Ti4P3 (I-43d): theory against experiment

### Lattice constant a
| source | value | notes |
|---|---|---|
| r²SCAN | 7.411 Å | calculated |
| measured | 7.43 Å | cubic |
| measured | 7.425 Å | cubic |

### Volume
| source | value | notes |
|---|---|---|
| r²SCAN | 14.54 Å³/atom | calculated |
| PBE | 14.62 Å³/atom | calculated |
| measured | 14.65 Å³/atom | diffraction |

### Density
| source | value | notes |
|---|---|---|
| PBE | 4.62 g/cm³ | calculated |
| r²SCAN | 4.64 g/cm³ | calculated |
| measured | 4.615 g/cm³ | X-ray |